First-principles data

Cd₄Hg₂Se₄TeS (Cm) by HSE12 → mean atomic volume 29.3 Å^3/atom
In₂NAs (P3m1), -3% biaxial strain in the (10-10) plane by DFT (LDA) → mean atomic volume 20.3 Å^3/atom
Ta₅Pt (C2/m), -0.75% biaxial strain in the (100) plane by DFT-HSE06 → mean atomic volume 17.3 Å^3/atom
Cs2ZnPbCl6 (Fm-3m) by PET-MAD-S 1.6 (machine-learned potential) → mean atomic volume 30.1 Å^3/atom
Y₄As₃N (Pm-3m) by optB86b-vdW → mean atomic volume 22.1 Å^3/atom
Cu3MoN4 (Pmn21) by PET-OMat-S (machine-learned potential) → mean atomic volume 11.6 Å^3/atom
Au3Ag4 (Immm), +2.4% uniaxial strain along [010] by MACE-MPA-0 (machine-learned potential) → mean atomic volume 18.1 Å^3/atom
TeO3 (R-3c) by r2SCAN+D3(BJ) → mean atomic volume 11.4 Å^3/atom; vs experiment: volume = 11.35 Å³/atom (diffraction)
KVTe₃ (C222₁) by DFT-r2SCAN → mean atomic volume 31.6 Å^3/atom
Sr₂CuO₄ (I4/mmm), at 4 GPa by DFT-PBEsol → mean atomic volume 12.4 Å^3/atom
MgAl₂O₄ spinel (Fd-3m), -1% biaxial strain in the (110) plane by PET-OMAD-S (machine-learned potential) → mean atomic volume 9.4 Å^3/atom; vs experiment: unstrained MgAl2O4 (Fd-3m): volume = 9.42 Å³/atom (diffraction)
AgZn₂InSe₄ (I-42m) by DFT-HSE06 → mean atomic volume 25.6 Å^3/atom
Mg₄TeO₇ (R3) by DFT (LDA) → mean atomic volume 11.7 Å^3/atom
TiSiO4 (Pnc2) by PET-MAD-S 1.6+D3(BJ) (machine-learned potential) → mean atomic volume 8.8 Å^3/atom
KCaClBr₂ (Cmcm) by TM → mean atomic volume 29.7 Å^3/atom
ZrTaO4F (P2221) by DFT-PBEsol → mean atomic volume 13.1 Å^3/atom